DFT results

[PBEsol] α-BaZn2As2 [Pnma]: theoretical smallest direct gap = 0.12 eV
[optB88-vdW] stephanite (Ag5SbS4): lattice parameter a = 7.855 angstrom, unit cell dimension b = 12.391 angstrom, unit cell dimension c = 8.797 angstrom; vs experiment: a = 7.84, b = 12.47, c = 8.54 Å (diffraction, on the paper's own axes)
[revTPSS] half-Heusler LaPdBi: volume = 27.0 Å3/atom
[LDA] orthorhombic perovskite terbium orthoferrite: lattice parameter a = 5.430 angstrom, unit cell dimension b = 7.248 angstrom, unit cell dimension c = 5.016 angstrom; vs experiment: a = 5.598, b = 7.642, c = 5.329 Å (powder XRD, on the paper's own axes)